Computed values

vdW-DF3-opt2 predicts that wulfenite (PbMoO₄) has an elastic tensor component C33 of 95.2 GPa, an elastic tensor component C44 of 27.0 GPa and an elastic tensor component C66 of 40.9 GPa. Experimentally, PbMoO4 (I41/a) has a C33 of 95 GPa (wulfenite, single crystal, 298 K), a C44 of 26.7 GPa (single crystal) and a C66 of 33.7 GPa (experiment of Coquin 1971).
LAK gives calcite CaCO₃ an elastic tensor component C33 of 94.6 GPa, an elastic tensor component C44 of 37.5 GPa and an elastic tensor component C66 of 49.8 GPa. In the lab, it shows a C33 of 85.2 GPa (calcite), a C44 of 34.2 GPa (calcite, single crystal, 298 K) and a C66 of 43.3 GPa (calcite, single crystal).
AM05 predicts that hcp Sc has an elastic tensor component C33 of 106 GPa, an elastic tensor component C44 of 31.7 GPa and an elastic tensor component C66 of 33.7 GPa. Measurements on it find a C33 of 107 GPa (295 K, measured values compiled by Hearmon), a C44 of 27.5 GPa (single crystal, 300 K) and a C66 of 26.8 GPa (hcp, single crystal, 298 K).
PBE predicts that scheelite-type BaMoO4 (space group I41/a) has an elastic tensor component C33 of 77.1 GPa, an elastic tensor component C44 of 25.0 GPa and an elastic tensor component C66 of 27.6 GPa.
r2SCAN predicts that antifluorite Na₂S has an elastic tensor component C33 of 57.9 GPa, an elastic tensor component C44 of 19.3 GPa and an elastic tensor component C66 of 19.3 GPa. Experimentally, Na2S (Fm-3m) has a C44 of 21.3 GPa (antifluorite).
HSEsol predicts that L12 Ni₃Al has an elastic tensor component C33 of 266 GPa, an elastic tensor component C44 of 153 GPa and an elastic tensor component C66 of 153 GPa. As measured, it has a C44 of 125.8 GPa (cubic L12, single crystal).
revTPSS gives Ti₂AlN MAX phase an elastic tensor component C33 of 303 GPa, an elastic tensor component C44 of 136 GPa and an elastic tensor component C66 of 129 GPa.
vdW-DF-cx predicts that BaZnF₄ (space group Cmc2₁, #36) has an elastic tensor component C33 of 76.9 GPa, an elastic tensor component C44 of 17.2 GPa and an elastic tensor component C66 of 28.6 GPa.
PBEsol gives filled skutterudite PrFe₄P₁₂ an elastic tensor component C33 of 355 GPa, an elastic tensor component C44 of 120 GPa and an elastic tensor component C66 of 120 GPa.
LDA gives corundum-type Ti₂O₃ (space group R-3c, #167) an elastic tensor component C33 of 354 GPa, an elastic tensor component C44 of 99.9 GPa and an elastic tensor component C66 of 87.8 GPa.
PBEsol gives La₂Zr₂O₇ pyrochlore an elastic tensor component C33 of 279 GPa, an elastic tensor component C44 of 91.6 GPa and an elastic tensor component C66 of 91.6 GPa.
optB86b-vdW predicts that LaRu4Sb12 (space group Im-3) has an elastic tensor component C33 of 199 GPa, an elastic tensor component C44 of 39.6 GPa and an elastic tensor component C66 of 39.6 GPa.
vdW-DF3-opt2 predicts that C15 ZrMo₂ has an elastic tensor component C33 of 264 GPa, an elastic tensor component C44 of 64.3 GPa and an elastic tensor component C66 of 64.3 GPa.
HSE06 predicts that ferroelectric LiNbO3 (space group R3c) has an elastic tensor component C33 of 243 GPa, an elastic tensor component C44 of 55.6 GPa and an elastic tensor component C66 of 72.2 GPa. Measurements on it find a C33 of 241.3 GPa (single crystal, congruent composition), a C44 of 60 GPa (trigonal, 298 K) and a C66 of 72.8 GPa (single crystal).
PBE+D3 gives B2 TiCo (space group Pm-3m, #221) an elastic tensor component C33 of 268 GPa, an elastic tensor component C44 of 74.3 GPa and an elastic tensor component C66 of 74.3 GPa. In experiments on it, the C44 is 68 GPa (rectangular parallelepiped resonance).
SCAN predicts that CsCl-type CsBr has an elastic tensor component C33 of 31.7 GPa, an elastic tensor component C44 of 8.7 GPa and an elastic tensor component C66 of 8.7 GPa. When it is measured, the C44 is 7.47 GPa (single crystal, 300 K, adiabatic, ultrasonic).